DFT results

Experimentally, InS (Pnnm) at ambient pressure has a density of 5.18 g/cm³. With hybrid DFT (HSE06), we obtain for InS [I4/mmm] (1 GPa) a lattice constant a of 3.961 Å, a lattice constant c of 11.17 Å, a density of 5.568 g/cm³, a mean distance to the nearest neighbour of 2.503 Å, a shortest distance from S to its first shell of neighbours of 2.503 Å and a longest distance from S to its first shell of neighbours of 2.818 Å.

With PBEsol+DMFT, we obtain for Mn3Pt4Cu [P4/mmm] (remark: not the ground state) a computed band gap of 0.0 eV.

With r2SCAN+rVV10, we obtain for AgBC4N4 [P-43m] (+1.6% biaxial strain in the (001) plane) a median energy of the optical transitions of 8.269 eV.

As measured, CeVO4 (I41/amd) has a volume of 14.73 Å³/atom (diffraction). Calculations on CeVO4 [I41/a] with DFT (PBEsol) yield a volume of 12 Å³/atom.

With DFT (PBEsol), we obtain for BaCaRu2O6 [Pmn21] (2.5 GPa) a density of states within about 0.4 eV of the Fermi level of 0.802 states/eV per atom.

With PET-OMat-S (machine-learned potential), we obtain for Ti2CSb [P63/mmc] a bulk modulus of 128 GPa.

Calculations on CH4N2Te [P21212] (0.5 GPa) with M06-SX yield a mean electron mass of 1.04 m_e.

With CAM-B3LYP, we obtain for B6P5Sb [Cm] a computed band gap of 4.2 eV.